DFT results

PET-OMat-S (machine-learned potential) gives CsRbSn4Cl5Br5 (#1) a formation energy per atom of -1.33 eV per atom. PBE0 predicts that ordered Zr0.5Ti0.5O2 (#88) has a calculated E_gap of 5.58 eV. Measurements on Zr0.5Ti0.5O2 (alloy, Pbcn) find a band gap of 3.65 eV (diffuse reflectance at room temperature). GGA-PBE gives the neutral V_N defect (next to 1 Ge and 3 Sn) in ordered Ge0.5Sn2.5N4 (#216) (28-site supercell, all Δμ = 0 relative to the elemental phases) (remark: doubtful: it includes the strain energy of another functional's geometry) an E_form of 0.95 eV. GGA-PBE predicts that LiCo3Fe3Si3Ge (#160) has an atomic volume of 11.8 Å^3/atom. LDA gives ordered AlP0.75As0.25 (#38) a calculated widest gap in the density of states around EF of 1.232 eV and a calculated E_LUMO − E_HOMO of 1.232 eV. GGA-PBE predicts that a (10-10) film of MnNbAs2 (about 9 Å thick, with Sn for the outermost As) has a net magnetization of 0.84 μB/atom. GGA-PBEsol predicts that Mn3Co3S2O4 (C2/m) has an average DOS within approximately ±0.4 eV of the Fermi level of 0.796 states/eV per atom, a spin polarization near the Fermi level of -23.94 % and a maximum local spin moment of 2.695 μ_B. HSE06@PBE gives the (100) surface of Ge2Si (C2/m) (17.8 Å film, hydrogen-capped) an E_vac − E_CBM of 3.28 eV. GGA-PBE gives BaZn2Ga2(100) (#129) (film 9.0 angstroms in thickness) an average DOS within approximately ±0.2 eV of the Fermi level of 0.675 states/eV per atom. PW91 gives ordered ZnS0.8Se0.2(11-20) (#160) (film 5.8 angstroms in thickness) an E_vac − E_CBM of 3.43 eV. GGA-PBEsol predicts that the (001) surface of SnOS (P213) (5.7 Å film) has a γ_surf of 0.38 J/m2. GGA-PBE predicts that ordered Sn0.25Si0.75 (#160) has a calculated Eg^dir of 0.277 eV. r²SCAN predicts that the Mn_Fe defect in VFe2Al (#225) (1 in every 16 substituted) has a substitutional energy of 0.40 eV. GGA-PBE predicts that a neutral Ru vacancy (next to 4 Al, 3 Nb and 1 Ti) in TiNbRu4Al2 (R-3m) (32-atom cell) (remark: doubtful) has an average DOS within approximately ±0.4 eV of the Fermi level of 0.520 states/eV per atom. GGA-PBEsol gives Co substituting for Ag in chalcopyrite AgAlS2 (I-42d) (1 in 8) a substitutional energy of 1.16 eV. HSE06 predicts that a 2D form of ZrSnSe2S2 has a calculated E_gap of 0.00 eV. revPBE+D3(BJ) gives the S_As defect in ordered InP0.5As0.5 (#115) (1 in every 8 substituted) (remark: doubtful: it includes the strain energy of another functional's geometry) a substitutional energy of -0.21 eV. WC predicts that the neutral In_Sb defect in ordered InAs0.5Sb0.5 (#115) (32-site supercell, all Δμ = 0 relative to the elemental phases) (remark: doubtful: it includes the strain energy of another functional's geometry) has an E_form of 1.16 eV. LDA gives fcc Ru(111) (film 8.8 angstroms in thickness) (remark: doubtful: it includes the strain energy of another functional's geometry) a γ_surf of 2.99 J/m2. PBEsol+D3 gives the In_Ga defect in zincblende GaBi (#216) (1 in every 16 substituted) (remark: doubtful: it includes the strain energy of another functional's geometry) a substitutional energy of 0.09 eV. HSE06 predicts that Cs2PtI6 (Fm-3m) has a calculated widest gap in the density of states around EF of 1.599 eV and a calculated E_LUMO − E_HOMO of 1.341 eV. In the lab, Cs2PtI6 (Fm-3m) shows an optical gap of 1.3 eV (powder, UV-vis-NIR with integrating sphere). LDA predicts that ordered KCl0.5Br0.5(11-20) (#166) (film 4.4 angstroms in thickness) has a γ_surf of 0.29 J/m2. GGA-PBE predicts that α-W(111) (film 6.4 angstroms in thickness) has a work function φ of 3.62 eV. In the lab, it shows a work function of 4.39 eV (single crystal, (111) face, Nichols data set). WC predicts that ordered Hf0.5Zr0.5N (#187) has an average DOS within approximately ±0.2 eV of the Fermi level of 0.281 states/eV per atom. GGA-PBEsol predicts that the neutral O_i defect in HfZrSi2O8 (#119) (36-site supercell, all Δμ = 0 relative to the elemental phases) has an E_form of 2.04 eV. r²SCAN predicts that Na2H6SeSO10 (#1) has a Debye temperature (elastic) of 344.9 K. GGA-PBE gives the (11-20) surface of Zn2SSe (R3m) (3.9 Å film) an ionization energy of 5.88 eV. PW91 predicts that NbMoAl6 (#123) (remark: doubtful) has an average DOS within approximately ±0.4 eV of the Fermi level of 0.387 states/eV per atom. LDA predicts that the Bi_Sn defect in K2Sn2O3 (#199) (1 in every 8 substituted) (remark: doubtful) has a total spin moment per cell of 0.478 μ_B and a maximum local spin moment of 0.171 μ_B. MACE-MPA-0 (machine-learned potential) predicts that RuCoPdNiSi8 (#8) (remark: doubtful: the cell and its end members may not have kept one structure) has a RuCo2NiSi8–RuPd2NiSi8 mixing energy (Cm endmembers as reference) of -0.406 meV atom⁻¹. GGA-PBEsol gives Sc9Al2InN12 (#12) a calculated E_gap of 0.40 eV. PET-OMat-S (machine-learned potential) predicts that Ca3Zn6As3Bi2P (#157) has a G_Hill of 21.11 GPa, a Hill-averaged Young's modulus of 55.16 GPa, a highest Gamma-point phonon wavenumber of the calculated cell of 276.3 cm^-1 and a CaZn2AsBi–CaZn2AsP mixing energy (P3m1 endmembers as reference) of 2.380 meV atom⁻¹.